* PtS [P4₂/m, No. 84]: HSE06 hybrid DFT theoretical smallest valence-to-conduction band gap at the same k-point 1.349 eV; vs experimental value: PtS (P42/mmc): optical gap = 0.8 eV (300 K, direct)
* CB₄Cl₆O [R3m, No. 160], at 0.5 gigapascals: GLLB-SC theoretical smallest valence-to-conduction band gap at the same k-point 6.658 eV
* Ba2BiSbO6 [Cm]: B3PW91 theoretical smallest valence-to-conduction band gap at the same k-point 2.014 eV, optical transition energy (median) 7.741 eV
* NaAg₂AlCl₆ [R3, No. 146]: ωB97X theoretical smallest valence-to-conduction band gap at the same k-point 9.360 eV
* Tl₂MgBr₂Cl₂ [I4/mmm, No. 139]: DD-RSH-CAM theoretical smallest valence-to-conduction band gap at the same k-point 5.501 eV
* Cs2CaMg2Te4 [C2/m]: HSE06 hybrid DFT theoretical smallest valence-to-conduction band gap at the same k-point 2.995 eV
* C₂₀H₁₀N₂ [P1̄, No. 2], at 4 gigapascals: TASK theoretical smallest valence-to-conduction band gap at the same k-point 0.863 eV
* ordered Si₀.₇₅Ge₀.₂₅C [Amm2, No. 38]: r2SCAN0 theoretical smallest valence-to-conduction band gap at the same k-point 4.559 eV
* Ta₂NbSbO₁₀ [Pm, No. 6]: PBE0@PBE theoretical smallest valence-to-conduction band gap at the same k-point 4.634 eV
* γ-SeO2 [Pmc21], -2% biaxial strain in the (001) plane: HSEsol theoretical smallest valence-to-conduction band gap at the same k-point 5.399 eV
* GeSi₅ [P3̄m1, No. 164], under uniaxial strain of -1% in the [0001] direction: HSE06@PBE theoretical smallest valence-to-conduction band gap at the same k-point 1.695 eV
* SrY2Te4 [P2/m]: DFT (PBEsol) theoretical smallest valence-to-conduction band gap at the same k-point 0.509 eV
* Ca₂AlTaO₆ [Fm3̄m, No. 225]: HSE06 hybrid DFT theoretical smallest valence-to-conduction band gap at the same k-point 5.192 eV, directionally averaged hole effective mass (harmonic mean) 1.097 mₑ, optical transition energy (median) 10.65 eV
* LiCd2AlSe4 [I-4]: HSE06 hybrid DFT theoretical smallest valence-to-conduction band gap at the same k-point 2.637 eV, directionally averaged hole effective mass (harmonic mean) 0.458 mₑ, Hill-averaged shear modulus GH 18.46 GPa, VRH-averaged elastic modulus E 48.66 GPa, elastic stiffness constant C11 60.56 GPa, elastic stiffness constant C12 38.55 GPa
* Ta₂O₅ [Pmmn, No. 59], under uniaxial strain of +0.5% in the [100] direction: HSE06 hybrid DFT theoretical smallest valence-to-conduction band gap at the same k-point 4.095 eV; vs experimental value: unstrained Ta2O5 (Amm2): band gap = 4.0 eV (powder, diffuse reflectance)
* ZrSiO4 [Pmmm], on the lattice of GeSiO4: mBJ theoretical smallest valence-to-conduction band gap at the same k-point 2.709 eV
* C₂₂I₁₄ [C2/m, No. 12]: ωB97X theoretical smallest valence-to-conduction band gap at the same k-point 6.426 eV
* ZrPtS4 [P2/m]: evGW0@r2SCAN theoretical smallest valence-to-conduction band gap at the same k-point 1.952 eV
* GeH₈ [I4̄m2, No. 119], at 1 gigapascals: evGW0@r2SCAN theoretical smallest valence-to-conduction band gap at the same k-point 10.58 eV
* Na3PO4 [Pnma]: HSE06+D3(BJ) theoretical smallest valence-to-conduction band gap at the same k-point 5.684 eV
* KClF₆ [R3̄m, No. 166], -0.8% biaxial strain parallel to (112̄0): DSH theoretical smallest valence-to-conduction band gap at the same k-point 7.102 eV
* MgPb₃TeS₂Se [P1, No. 1]: HSE06 hybrid DFT theoretical smallest valence-to-conduction band gap at the same k-point 1.703 eV, directionally averaged hole effective mass (harmonic mean) 0.291 mₑ
* K2LiScBr6 [I4/m], +1.5% biaxial strain in the (001) plane: DFT-LDA theoretical smallest valence-to-conduction band gap at the same k-point 2.975 eV
* C₁₀H₈Br₂F₂N₂Pt [P1̄, No. 2], at 0.5 gigapascals: r2SCAN+rVV10 theoretical smallest valence-to-conduction band gap at the same k-point 2.444 eV